According to r2SCAN+U, FeO (I4/mmm) has a net magnetization of 0.00 μB per atom.

According to GGA-PBE, rutile MgF2 (P4_2/mnm) has a B0 of 91 GPa. Experiment gives it a bulk modulus of 101.9 GPa (298 K, ultrasonic pulse superposition).

At the r2SCAN+U level, Sc2Co3F15 (P2/m) shows a largest local moment of 3.14 μ_B, a μ_0M_s of 0.00 T and an energetic preference for ferromagnetism over the lowest-lying alternative ordering of -106 meV per magnetic atom.

According to GGA-PBE, marcasite FeS2 (Pnnm) has a ρ of 4.90 g/cm^3, a formation energy with respect to competing phases of -182 meV per atom and an E_coh per atom of 4.21 eV/atom. As measured, FeS2 (Pnnm) has a density of 4.87 g/cm³ (marcasite, 298 K) and a cohesive energy of 3.92 eV per atom (marcasite).